Calculated properties

We ran PBEsol on NiCu2Zn (P4/mmm) (remark: doubtful) and found that its average band velocity magnitude at EF is 6.345 10⁵ m/s.
We ran r²SCAN on ordered FeSn₀.₅Ge₀.₅ (#123) (remark: doubtful) and found that its average band velocity magnitude at EF is 2.630 10⁵ m/s.
When YLaAgCu (#216) is calculated with HSEsol (remark: doubtful), the average band velocity magnitude at EF is 4.752 10⁵ m/s.
When AlGa2Ge (P4/mmm) is calculated with r²SCAN (remark: doubtful), the average band velocity magnitude at EF is 12.26 10⁵ m/s.
When B19 TiAu (#51) (+0.5% biaxial strain in the (001) plane) is calculated with PBEsol, the average band velocity magnitude at EF is 3.162 10⁵ m/s, the degree of spin polarisation around EF is 9.44 %, the maximum spin magnetic moment on a single atom is 0.446 μB, the ΔE vs. the undeformed cell is 0.685 meV atom⁻¹ and the mean in-plane normal stress in the tension-positive convention is 1.183 GPa. In experiments on TiAu (Pmma), the ordered moment is 0.15 μB (for Ti, at 2 K, by neutron diffraction, on a polycrystal).
When Sc₂RuIn (#123) is calculated with r²SCAN (remark: doubtful), the average band velocity magnitude at EF is 6.031 10⁵ m/s.
We ran HSE06 on PtSb₂ (#225) (remark: doubtful) and found that its average band velocity magnitude at EF is 8.518 10⁵ m/s.
We ran LDA on L12 Pt₃Ag and found that its average band velocity magnitude at EF is 4.426 10⁵ m/s.
When ZrInZn₂ (#123) is calculated with r²SCAN (remark: doubtful), the average band velocity magnitude at EF is 6.493 10⁵ m/s.
We ran revTPSS on W₂RuNi (#25) and found that its average band velocity magnitude at EF is 3.517 10⁵ m/s.
When TaRuNiCu (#47) is calculated with r²SCAN (remark: doubtful), the average band velocity magnitude at EF is 3.612 10⁵ m/s.
We ran PBEsol on Mn₂FePb (#123) and found that its average band velocity magnitude at EF is 1.814 10⁵ m/s, its degree of spin polarisation around EF is -26.49 %, its modulus of rigidity (Hill average) is 58.37 GPa, its VRH-averaged elastic modulus E is 147.3 GPa, its elastic modulus C11 is 149.3 GPa and its elastic modulus C12 is 46.97 GPa.
We ran PBEsol on Ta₂MoGa (#123) (remark: doubtful) and found that its average band velocity magnitude at EF is 3.818 10⁵ m/s.
We ran LDA on Ba3Ca (P-6m2) (remark: doubtful) and found that its average band velocity magnitude at EF is 2.095 10⁵ m/s.
We ran HSE06 on PtTe₃ (#123) (remark: doubtful) and found that its average band velocity magnitude at EF is 12.69 10⁵ m/s.
When CV₂ (#164) (-2.4% uniaxial strain along [11-20]) is calculated with PBEsol (remark: doubtful), the average band velocity magnitude at EF is 2.189 10⁵ m/s.